First-principles data

## Ta2CoNi3 (space group R-3m)
SevenNet-l3i5 (machine-learned potential) results
compression modulus: 238 GPa

## hexagonal strontium oxide (space group P6₃mc)
DFT (r2SCAN) results
minimum optical phonon frequency ω_min at the Γ point (imaginary modes negative): 47.56 cm-1
average electronic part of the relative permittivity: 3.136
directionally averaged long-wavelength refractive index: 1.771
Δn (ne − no): 0.014
measured: SrO (Fm-3m): refractive index = 1.871 (at 589 nm); SrO (rock-salt, Fm-3m): electronic permittivity = 3.45

## monoclinic Na₂WO₂F₄ (space group C2/m)
DFT (PBEsol) results
cell volume per atom: 15.5 Å³/atom
measured: Na2WO2F4 (Pbcn): volume = 13.99 Å³/atom (diffraction)

## monoclinic ScMo₅ (space group C2/m), +0.75% isotropic strain within the (001) plane
DFT (PBEsol) results
cell volume per atom: 16.0 Å³/atom

## rhombohedral PbSi₇ (space group R3)
DFT (r2SCAN) results
electronic density of states near the Fermi level (within about 0.2 eV): 0.119 states/eV per atom
Voigt–Reuss–Hill shear modulus: 58.07 GPa
aggregate Young's modulus Y (VRH): 138.9 GPa
C11: 150.4 GPa
C12: 32.76 GPa
C13: 44.23 GPa

## RbC (space group Immm)
BEEF-vdW results
calculated E_gap: 3.03 eV

## orthorhombic TiMo₅ (space group Cmmm)
HSE03 results
remark: without LO-TO splitting
ω_max(Γ): 298 cm-1

## rhombohedral AlGaN₂ (space group R3m)
DFT (PBEsol) results
minimum optical phonon frequency ω_min at the Γ point (imaginary modes negative): 112.9 cm-1

## ZrPt8 (space group I4/mmm)
GFN1-xTB (tight binding) results
remark: without LO-TO splitting
ω_max(Γ): 146 cm-1

## trigonal GaAlPBi (space group P3m1)
PET-OMat-S (machine-learned potential) results
C44: 14.18 GPa
Poisson's ratio (Hill): 0.308
longitudinal wave speed cL in a polycrystal: 3.820 km/s
transverse elastic wave velocity in the polycrystal: 2.012 km/s
θD from the mean sound velocity: 224.5 K

## monoclinic ZnPbSn₂S₂Se₂ (space group P2/m)
r2SCAN-L results
calculated E_gap: 0.00 eV

## trigonal GaAl₃N₃As (space group P3m1)
DFT (r2SCAN) results
remark: doubtful: the k-mesh, or the interpolation on it, may be too coarse
cell parameter along the c axis: 11.09 Å

## cubic palladium monogermanide (space group P2₁3), fixed NiGe cell
DFT (PBEsol) results
minimum optical phonon frequency ω_min at the Γ point (imaginary modes negative): 86.28 cm-1

## orthorhombic TaWMo₄ (space group Cmmm), -1% isotropic strain within the (010) plane
DFT (PBEsol) results
minimum optical phonon frequency ω_min at the Γ point (imaginary modes negative): 144.2 cm-1

## monoclinic wolframite scandium niobate, (001) in-plane biaxial strain of +3%, no out-of-plane cell relaxation
DFT (r2SCAN) results
E_strained − E_unstrained: 25.36 meV atom⁻¹
average in-plane stress (tensile positive): 10.85 GPa

## monoclinic Ag₄SiGeSe₂S₄ (space group Cm)
AM05 results
remark: doubtful: it includes the strain energy of another functional's geometry
Ag₄SiGeSe₆–Ag₄SiGeS₆ mixing energy (Cm endmembers as reference): -16.06 meV atom⁻¹

## WCo3Al2 (space group P4/mmm)
AM05 results
cell volume per atom: 11.6 Å³/atom

## rhombohedral Na₂SrPbI₆ (space group R3)
PET-OMat-S (machine-learned potential) results
C44: 6.81 GPa
Poisson's ratio (Hill): 0.327
longitudinal wave speed cL in a polycrystal: 2.267 km/s
transverse elastic wave velocity in the polycrystal: 1.149 km/s
θD from the mean sound velocity: 109.2 K

## Rb2Cu2HfS4 (space group C222)
HISS+SOC results
remark: doubtful
hole effective mass mh* harmonically averaged over directions: 1.693 mₑ

## tetragonal Ti₂GeSi₃ (space group P4/nmm)
DFT (PBEsol) results
cell volume per atom: 14.4 Å³/atom

## trigonal SrLaPt₂As₂ (space group P3̄m1)
hybrid DFT (HSE06) results
electronic density of states near the Fermi level (within about 0.2 eV): 0.193 states/eV per atom

## cubic SrNbOsGa (space group F4̄3m)
LAK results
electron band mass: 0.19 mₑ

## MgTaAu2 (space group Pmmm)
DFT (PBEsol) results
heat of formation: -0.29 eV/atom

## cubic Sc₂Hf₂O₇ (space group Fd3̄m)
r2SCAN+D3(BJ) results
heat of formation: -3.64 eV/atom

## rhombohedral Sr₂BiSbO₆ (space group R3̄), 2 GPa
evGW0@r2SCAN results
calculated E_gap: 3.83 eV

## orthorhombic Ca₂MgBiAs (space group Cmc2₁)
DFT (PBEsol) results
heat of formation: -0.90 eV/atom

## monoclinic LiCuGa₂Se₃S (space group Cm)
hybrid DFT (HSE06) results
calculated E_gap: 1.73 eV

## rhombohedral LaCuGa₂ (space group R3̄m)
DFT (r2SCAN) results
electronic density of states near the Fermi level (within about 0.2 eV): 0.466 states/eV per atom
Fermi velocity averaged over the Fermi surface: 5.440 10⁵ m/s
isotropically averaged Drude plasma energy: 4.534 eV
intraband plasma energy for polarisation parallel to the basal plane: 4.925 eV
intraband plasma frequency ωp (E ∥ c): 3.627 eV
(ρλ)_avg over directions: 15.08 10⁻¹⁶ Ω m²

## orthorhombic ScInN₂ (space group Amm2)
DFT (r2SCAN) results
hole effective mass mh* harmonically averaged over directions: 0.679 mₑ

## orthorhombic Zr₄PtCu (space group Cmmm)
EAM (force field) results
remark: doubtful: it relaxed to a cell whose proportions differ from the given one's by over 8%
minimum optical phonon frequency ω_min at the Γ point (imaginary modes negative): 54.90 cm-1

## cubic Ti₆In₂N (space group Fm3̄m)
r2SCAN-L results
heat of formation: -0.55 eV/atom

## monoclinic V₅Ni (space group P2/m), (001) in-plane biaxial strain of +1.5%, no out-of-plane cell relaxation
DFT (r2SCAN) results
electronic density of states near the Fermi level (within about 0.2 eV): 1.235 states/eV per atom